Computed values

When InMnNi2 (Fm-3m) is measured, the ordered moment is 0.2 μB (for Ni, 50 K, neutron powder diffraction) and the ordered moment is 3.7 μB (for Mn, 15 K, XMCD). Within GGA-PBEsol, InMnNi2 in Fm-3m is found to have a spin contribution to the Ni magnetic moment of 0.35 Bohr magnetons and a spin contribution to the Mn magnetic moment of 3.41 Bohr magnetons. PbAlO4B in Pnma was studied in AM05, Reuss's bound, as under hydrostatic pressure, where its bulk modulus B0 equals 63 GPa. Experimentally, Be2C (Fm-3m) has a volume of 6.77 Å³/atom (diffraction). Within PET-OMATPES (a learned potential that was trained on r2SCAN), at its own relaxed structure and not DFT's, antifluorite Be2C is found to have an atomic volume of 6.7 Å³ per atom. Within r2SCAN+D3, BSb in F-43m is found to have an atomic volume of 17.8 Å³ per atom.